Simulation summary

Formula & Space group & Case & Method & Remark & Result & experiment \\
\hline
tetragonal Mg$_3$Cu$_2$In & P4/mmm, no. 123 & same cell size and shape as Mg$_3$Pd$_2$In & HSE & - & computed E$_g$ 0.00 eV & - \\
tetragonal W$_2$Mo$_3$ & I4/mmm, no. 139 & - & EAM (force field) & without LO-TO splitting & highest phonon wavenumber at q = 0 (without LO–TO splitting) 228 cm-1 & - \\
orthorhombic La$_2$PdIrGa$_4$ & Amm2, no. 38 & - & GGA-PBEsol & - & lowest ω$_{opt}$(Γ) (< 0 if imaginary) 57.92 cm-1 & - \\
chalcopyrite MgSiAs$_2$ & I$\bar{4}$2d, no. 122 & under an applied pressure of 0.5 GPa & r²SCAN & - & lowest ω$_{opt}$(Γ) (< 0 if imaginary) 84.93 cm-1; mean clamped-ion dielectric constant 8.669; zero-frequency electronic refractive index (directional average) 2.944 & - \\
HfRuNiSi2 & I-4m2 & - & GAM & without LO-TO splitting & highest phonon wavenumber at q = 0 (without LO–TO splitting) 597 cm-1 & - \\
tetragonal Ba$_2$SrLa$_3$Ca$_6$ & I4mm, no. 107 & - & HSE & - & atomic volume 47.0 Å3/atom & - \\
trigonal Zn$_3$S$_2$Se & P3m1, no. 156 & - & GGA-PBEsol & without LO-TO splitting & highest phonon wavenumber at q = 0 (without LO–TO splitting) 332 cm-1 & - \\
tetragonal KLi$_2$SbS$_4$ & I$\bar{4}$2m, no. 121 & - & GGA-PBEsol & - & second-order elastic constant C$_{33}$ 28.43 GPa; second-order elastic constant C$_{44}$ 14.76 GPa; highest Γ-point phonon frequency of the simulation cell 372.8 cm-1; ν$_{VRH}$ 0.275; v$_L$ (polycrystal) 4.128 km s⁻¹; S-wave velocity of the polycrystalline material 2.301 km s⁻¹ & - \\
CsRbK2ZnAs2 & R3m & - & HSE & - & average electron effective mass 0.26 m_e & - \\
tetragonal MgY$_2$ScC & P4/mmm, no. 123 & - & PET-MAD-S 1.6 (machine-learned potential) & - & lowest ω$_{opt}$(Γ) (< 0 if imaginary) 130.6 cm-1 & - \\
MgVSi & P4/nmm & at 4 GPa & MS-PBEl & - & DOS within ~0.2 eV of E$_F$ 0.523 states/eV per atom & - \\
Cs$_2$AgBiBr$_6$ double perovskite & - & under an applied pressure of 6 GPa & HSE & - & computed minimum vertical band gap 3.213 eV & Cs2AgBiBr6 (Fm-3m): smallest direct gap = 2.5 eV (film, optical absorption) \\
trigonal Hf$_4$S$_2$Se$_5$Te & P3m1, no. 156 & - & rVV10 & - & second-order elastic constant C$_{33}$ 43.23 GPa; second-order elastic constant C$_{44}$ 10.58 GPa; ν$_{VRH}$ 0.239 & - \\
HfZrO4 & I41/a & - & MS0 & - & computed E$_g$ 4.86 eV & - \\
gamma-CuI & - & - & LDA & - & atomic volume 26.2 Å3/atom & volume = 29.08 Å³/atom (diffraction) \\
monoclinic MoWSe$_6$ & C2/m, no. 12 & - & HSE & - & enthalpy of formation -0.18 eV/atom & - \\